Fe3Cr7O16 (space group Pm) was studied in r2SCAN+U, where its magnetic moment equals 0.15 μB per atom.
YIr3B2 (space group P6/mmm, #191) was studied in DFT (PBE), where its volume equals 13.6 Å³ per atom. Experiment gives YIr3B2 (C2/m) a volume of 13.18 Å³/atom (diffraction).
Within r2SCAN meta-GGA, Tl2OF2 (space group Pnma) is found to have a density of 9.03 g/cm³ and a cohesive energy of 3.30 eV/atom. When Tl2OF2 (cubic perovskite, Pm-3m) is measured, the density is 7.94 g/cm³ (X-ray density).
NaSnVO4 (space group Imma, #74) was studied in HSE06 hybrid DFT, where its calculated least direct gap equals 2.80 eV.
cesium chromium trichloride (CsCrCl3) (space group Cmcm, #63) was studied in HSE06 hybrid DFT, where its largest atomic moment equals 3.45 μB, its magnetisation equals 0.00 T and its lead of parallel spins over the best other order equals -49 meV per magnetic atom. As measured, CsCrCl3 (phase not stated) has an ordered moment of 3.2 μB (for Cr, neutron diffraction).
CaSiN2 (space group P3121) was studied in r2SCAN meta-GGA, where its density equals 3.28 g/cm³ and its cohesive energy equals 5.52 eV/atom.
LiSr2PdH6 (space group Fm-3m, #225) was studied in r2SCAN meta-GGA, where its magnetic moment equals 0.00 μB per atom.
Within r2SCAN meta-GGA, 1T-palladium diselenide is found to have an energy above competing phases of 17 meV/atom and a states at Fermi level of 0.39 per eV per atom.
Within RPBE, Li4CoO4 (space group Cmcm) (compare: mixture) is found to have a volume in RPBE of 10.40 Å³ per atom, a formation energy in RPBE of -1.481 eV per atom and a largest moment on an atom in RPBE of 2.85 μB.
GdRhIrSi2 (space group P4/nmm) was studied in r2SCAN meta-GGA, where its largest atomic moment equals 7.13 μB, its magnetisation equals 0.00 T, its size of the spin polarisation at Fermi level equals 0.0 % and its lead of parallel spins over the best other order equals -31 meV per magnetic atom.
vanadium monoxide (VO) (space group P63/mmc, #194) was studied in r2SCANh, where its volume equals 9.8 Å³ per atom. Experimentally, VO (Fm-3m) has a volume of 8.74 Å³/atom (diffraction).
Within r2SCAN meta-GGA, CoSbTe (space group Pmn21, #31) is found to have a volume of 20.9 Å³ per atom.